Simulation summary

| compound | symmetry | case | functional | result | measured |
|---|---|---|---|---|---|
| (001) SrIr₂B₂ surface | #139 | - | GGA-PBE | surface energy 1.01 J/m^2 | - |
| PtAl2 (C1) at Al richness 1 | - | - | VASP (PBEsol) | fractional area of the dominant facet family 59.6 %; work function (mean) 4.26 eV; work function spread 138 meV; averaged surface stress -0.242 N/m | - |
| Ca₂GaPaO₆ | #14 | neutral O-site vacancy, under oxygen-rich conditions | r²SCAN | energy of formation 5.96 eV | - |
| Zr2CoAu2 | I4/mmm | - | LDA | atomic volume 16.9 A^3/atom | - |
| bismoclite (BiOCl) | - | - | optB86b-vdW | E_f -1.46 eV atom⁻¹ | formation enthalpy = -369 kJ/mol (tetragonal) |
| L12 NbZn₃ | #221 | - | GGA-PBE | computed VBM–CBM gap 0.00 eV | - |
| Cs₂Li₅Pt₁₀ | #38 | - | r²SCAN | computed VBM–CBM gap 0.00 eV | - |
| Ca₂O(OH)₂ | #164 | - | r2SCAN+rVV10 | atomic volume 11.7 A^3/atom | - |
| MgNi₃C | #221 | compare: mixture | GGA-PBEsol | Eg (PBEsol) 0.00 eV | band gap = 0 eV (a metal, no gap) |
| (110) SrTh₃Au₂ surface | #123 | - | r²SCAN | work function φ 3.24 eV | - |
| LaNiSb | #194 | - | HSE | computed VBM–CBM gap 0.00 eV | - |
| Rb₅Tl₂Pb₂F₁₁ | #139 | - | r²SCAN | density 6.07 g/cm³; signed distance to the hull of all other phases (positive above) 53 meV per atom; cohesion energy 3.70 eV atom⁻¹ | - |
| RuAl (B₂) structure at a richness in aluminum of 0.95 | - | - | VASP (PBEsol) | surface energy (mean) 1.52 J/m^2; {100} facet exposure percentage 91.4 %; work function spread 12 meV; averaged surface stress -1.66 N/m | - |
| LaCoO₃ | #11 | - | r2SCAN+U | magnetic moment 0.00 μ_B/atom | LaCoO3 (phase not stated): saturation moment per atom = 0.12 μB (10 K, tensile-strained epitaxial film on LSAT(110), magnetization curve) |
| LuAgTe₂ | #160 | - | HSE | computed minimum direct band gap 2.39 eV | - |
| H₂N–Si(μ-O)Si(O)(O)–CH₃ dimer subjected to +1.5% strain | - | - | r2SCAN ΔSCF with a full core hole | Si(2p) core-electron binding energy shift at the left atom 1.46 eV; Si 2p CLS (right atom) 3.02 eV | - |
| LiW₂P₃ | #194 | ISPIN = 1 | GGA-PBE | atomic volume 15.5 A^3/atom | - |
| CuBeBr₃ | #53 | - | r2SCAN+rVV10 | atomic volume 24.7 A^3/atom | - |
| Ba5Si3 | I4/mcm | (103) surface | r2SCAN+rVV10 | surface energy 0.65 J/m^2 | - |
| LiNbCl₆ | #148 | - | r2SCAN+rVV10 | magnetic moment 0.00 μ_B/atom | - |
| Y₂Mg₂Nb₃B₁₂ | #187 | - | r²SCAN | computed VBM–CBM gap 0.00 eV | - |
| Si: the Si(001) surface with 1 P and 1 H added, and 3 Si removed, structure a35528 | - | - | Our DFT code (PBEsol) | ΔE vs. initial structure 0.56 eV | - |
| tris(methylsulfanyl)borane at T = 450 °C | - | - | B3LYP-D3(BJ) energies with OrbMol vibrations in transition-state theory | log (base 10) of the selectivity factor for oxide -0.10 | - |
| Ra₂Pd₂AuTl | #8 | - | r²SCAN | E_f -0.50 eV atom⁻¹ | - |
| (041) Ba₃NiCu₂ surface | #63 | ISPIN = 1 | r²SCAN | work function φ 2.34 eV | - |
| rock-salt AgF | #225 | - | r²SCAN | magnetic moment 0.00 μ_B/atom | - |
| Cs₃C₈ | #166 | - | r2SCAN+rVV10 | E_f -0.05 eV atom⁻¹ | - |
| TlSbF₈ | #2 | - | r2SCAN+rVV10 | atomic volume 13.4 A^3/atom | - |
| TlGaO₂ | #155 | - | HSE | computed VBM–CBM gap 3.32 eV | - |
| ClV⁺ in 3C-SiC with side Sn and back Sn at (−2, +2, −2)% strain | - | - | r2SCAN energies of spin-polarised determinants | singlet–triplet splitting E(singlet) − E(triplet) 0.063 eV | - |
| Pt/GaAs(110) interface with an interlayer of H | - | - | Our DFT code (r2SCAN) | n-type SBH 0.841 eV | - |
| crystal of CuInS₂ grown at anion share 1, copper share 1 and a temperature of 950 °C, with lithium doping of 10^18.6 per cm³ | - | - | VASP (PBEsol) | common logarithm of the number of holes per cubic centimeter 20.70; log₁₀ of the charge carried by compensating defects in e per cm³ 18.42; supersaturation (μ − μ_sat) -0.989 eV | - |